{"compound": "CaMn4Fe3O12", "space_group": "Im-3", "method": "r2SCAN", "net moment [μB/atom]": 0.00}
{"compound": "NaSH (sodium bisulfide)", "space_group": "P21/m", "system": "gap: G0W0, wavelength: 589, thickness: 500", "method": "r2SCAN", "theoretical Kane energy of the transition across the least direct gap [eV]": 3.05}
{"compound": "BaPb2F6", "space_group": "P31c", "method": "HSEsol", "volume [Å³/atom]": 16.1}
{"compound": "Rb2PbCl6 (rubidium hexachloroplumbate(IV))", "space_group": "Fm-3m", "method": "r2SCAN", "electronic permittivity by r2SCAN": 3.17}
{"compound": "RbPbBr3 (rubidium lead tribromide)", "space_group": "P-1", "method": "r2SCAN+rVV10", "density [g/cm³]": 4.74, "energy above competing phases [meV/atom]": 33, "cohesive energy [eV/atom]": 3.10}
{"compound": "BaBeSi2O6", "space_group": "P21", "system": "start: r²SCAN", "method": "GW (G0W0@r2SCAN)", "theoretical band gap [eV]": 8.42}
{"compound": "La3AlCl3", "space_group": "Pm-3m", "system": "no spin", "method": "r2SCAN", "energy of formation [eV/atom]": -1.76}
{"compound": "LiMg2BC2", "space_group": "P42/mnm", "method": "PBE", "density [g/cm³]": 2.11, "energy above competing phases [meV/atom]": 145, "cohesive energy [eV/atom]": 4.48}
{"compound": "SbBr3 (antimony(III) bromide)", "space_group": "R-3", "system": "no spin", "method": "r2SCAN+rVV10", "density [g/cm³]": 4.25, "cohesive energy [eV/atom]": 2.46, "experiment": "SbBr3 (phase not stated): density = 4.3 g/cm³ (298 K), cohesive energy = 2.25 eV per atom (heats of formation)"}
{"compound": "Li7Si2", "space_group": "P-3m1", "method": "HSE06", "theoretical band gap [eV]": 0.00}
{"compound": "NiTeO3 (nickel(II) tellurite)", "space_group": "Pnma", "method": "r2SCAN+U", "largest altermagnetic splitting [eV]": 0.12, "lead of the best altermagnetic order over the best other [meV per magnetic atom]": 3.0}
{"compound": "Mg2Ru4IrSi3", "space_group": "R-3m", "method": "r2SCAN", "shear modulus [GPa]": 105, "Young's modulus [GPa]": 271}
{"compound": "BaCaSi2O6", "space_group": "P4/mmm", "method": "r2SCAN", "shear modulus [GPa]": 142, "Young's modulus [GPa]": 351}
{"compound": "PbSO3", "space_group": "P21/m", "method": "r2SCAN", "volume [Å³/atom]": 14.7, "experiment": "volume = 14.77 Å³/atom (diffraction)"}
{"compound": "Ba2WO5", "space_group": "Pnma", "method": "HSE06", "theoretical least direct gap [eV]": 4.32, "theoretical band gap with spin-orbit coupling [eV]": 4.25, "experiment": "band gap = 3.9 eV (powder, UV-vis diffuse reflectance)"}
{"compound": "PaPt2", "space_group": "I4/mmm", "method": "r2SCAN", "net moment [μB/atom]": 0.00}
{"compound": "AgCrSnS4", "space_group": "Imma", "method": "r2SCAN", "volume [Å³/atom]": 20.6}
{"compound": "EuF2 (europium difluoride)", "space_group": "P63mc", "method": "r2SCAN", "energy of formation [eV/atom]": -4.00, "experiment": "EuF2 (Fm-3m): formation enthalpy = -1188 kJ/mol"}
{"compound": "Ca2Ir2Al", "space_group": "C2/c", "method": "r2SCAN", "net moment [μB/atom]": 0.00}
{"compound": "Hg2NiPdS4", "space_group": "C2/c", "method": "r2SCAN+rVV10", "net moment [μB/atom]": 0.00}
{"compound": "SiF", "space_group": "P-3m1", "method": "r2SCAN+rVV10", "theoretical least direct gap [eV]": 0.53}
{"compound": "CoFeVO5", "space_group": "C2/m", "method": "r2SCAN+U", "largest atomic moment [μB]": 3.92, "magnetisation [T]": 0.00, "lead of parallel spins over the best other order [meV per magnetic atom]": -50}
{"compound": "Li2CuN", "space_group": "P-3m1", "method": "HSE06 with spin-orbit coupling", "excess of the least direct gap over the band gap with spin-orbit coupling in HSE06 [eV]": 0.55}
{"compound": "ordered CoI0.5Cl1.5", "space_group": "C2", "method": "r2SCAN", "volume [Å³/atom]": 29.6}